Calculated properties

compound & space group & case & experimental value & theory & remark & result \\
\hline
Cs1 Mn2 N2 & I4/mmm & - & - & r2SCAN & - & formation enthalpy -0.45 eV atom⁻¹ \\
N2 Sr1 & I4/mmm & spin polarization neglected & - & HSE06 & - & calculated energy band gap 0.00 eV \\
La3Ni2Sn7 & Cmmm & - & - & r2SCAN & - & ρ 7.62 g/cm^3; energy relative to competing phases -12 meV atom⁻¹; energy of cohesion 4.32 eV atom⁻¹; electronic density of states at the Fermi level N(EF) 0.34 per eV per atom \\
Cl6 Cs2 Sb1 Tl1 & R-3 & - & - & r²SCAN+rVV10 & - & calculated energy band gap 2.01 eV \\
RbFe2TaS4 & Cm & - & - & r²SCAN+rVV10 & - & average volume per atom 27.6 A^3/atom \\
Ge1 Ni2 Sn1 & Pmn2₁ & - & - & r2SCAN & - & ρ 8.59 g/cm^3; energy relative to competing phases 42 meV atom⁻¹; energy of cohesion 4.31 eV atom⁻¹; electronic density of states at the Fermi level N(EF) 0.28 per eV per atom \\
Lu2 Se3 & Cmcm & - & - & r2SCAN & - & average volume per atom 24.5 A^3/atom \\
tetragonal KHF₂ & - & - & density 2.37 g/cm³ (α, relative density) & r2SCAN & - & ρ 2.45 g/cm^3; energy relative to competing phases -44 meV atom⁻¹; energy of cohesion 3.66 eV atom⁻¹ \\
Bi1 Cs1 O2 & P2₁/c & - & - & r2SCAN & - & average volume per atom 23.5 A^3/atom \\
Cs6 In1 Sb3 & P2₁/m & - & - & PBE & - & average volume per atom 48.8 A^3/atom \\
Br4 Hg1 K1 Rb1 & Cmcm & - & - & r2SCAN & - & ρ 3.71 g/cm^3; energy relative to competing phases 40 meV atom⁻¹; energy of cohesion 2.41 eV atom⁻¹ \\
S4 Tm3 & Pm-3m & - & - & PBE & - & average volume per atom 22.5 A^3/atom \\
Ag1 Bi2 Na1 O4 & C2 & - & - & r2SCAN & - & average volume per atom 15.8 A^3/atom \\
H6 O2 Si2 & Cc & - & - & r²SCAN+D4 & - & calculated minimum direct band gap 6.20 eV \\
U3CS & P3m1 & - & - & r2SCAN & the magnetic order is undecided & magnetic moment 0.00 μB/atom \\
Ni3Ge & I4/mmm & - & - & PBE & - & ρ 9.01 g/cm^3; energy relative to competing phases 47 meV atom⁻¹; energy of cohesion 4.74 eV atom⁻¹; electronic density of states at the Fermi level N(EF) 0.60 per eV per atom \\
Lu1 Na3 Sb2 & P4₂/nmc & - & - & r2SCAN & - & ρ 4.31 g/cm^3; energy relative to competing phases 62 meV atom⁻¹; energy of cohesion 2.83 eV atom⁻¹ \\
Br2 Cu1 Li4 N1 & Immm & - & - & r2SCAN & - & average volume per atom 17.2 A^3/atom \\
Co2 N1 Ta4 & Fd-3m & - & - & r2SCAN & - & magnetic moment 0.43 μB/atom \\
Ca1 Li2 Sn1 & P6₃/mmc & - & - & PBE & - & formation enthalpy -0.37 eV atom⁻¹ \\
K1 Pb1 Sb1 & P6₃mc & - & - & HSE06 & - & calculated energy band gap 0.64 eV \\
Cs1 H2 O4 P1 & P2₁ & - & - & DD-r²SCANH with spin-orbit coupling & - & calculated energy band gap 9.80 eV \\
α-LaB₃O₆ & - & - & density 4.18 g/cm³ (monoclinic, single crystal) & r2SCAN & - & ρ 4.20 g/cm^3; energy relative to competing phases 2 meV atom⁻¹; energy of cohesion 6.93 eV atom⁻¹ \\
Li1 Na1 Te1 & Pnma & - & - & HSE06 & - & calculated minimum direct band gap 3.17 eV \\
Cu1 Mn3 Ni1 O8 & R3m & - & - & r²SCAN+U & - & ρ 5.00 g/cm^3; energy relative to competing phases 66 meV atom⁻¹; electronic density of states at the Fermi level N(EF) 0.29 per eV per atom \\
Co3 Ga1 Mn2 & P-3m1 & - & - & r2SCAN & - & average volume per atom 11.8 A^3/atom \\
Bi5 Li7 Mg4 & I-4 & - & - & HSE06 & - & calculated energy band gap 1.18 eV \\
F6 Mn1 Pd1 Rb2 & P4/mmm & - & - & r²SCAN+U & - & formation enthalpy -2.60 eV atom⁻¹ \\
Tl5O2I & P21/m & - & - & r²SCAN+rVV10 & - & average volume per atom 26.5 A^3/atom \\
Cs2 Pd1 Se4 & C2/m & - & - & r²SCAN+rVV10 & - & calculated energy band gap 0.94 eV \\
Cs1 I3 Sr1 & Cmcm & - & - & r2SCAN & - & optical dielectric constant calculated with r2SCAN 3.23 \\
Na2 Se2 Zn1 & Ibam & - & band gap 2.9 eV (powder, diffuse reflectance) & HSE06 & - & calculated minimum direct band gap 2.88 eV \\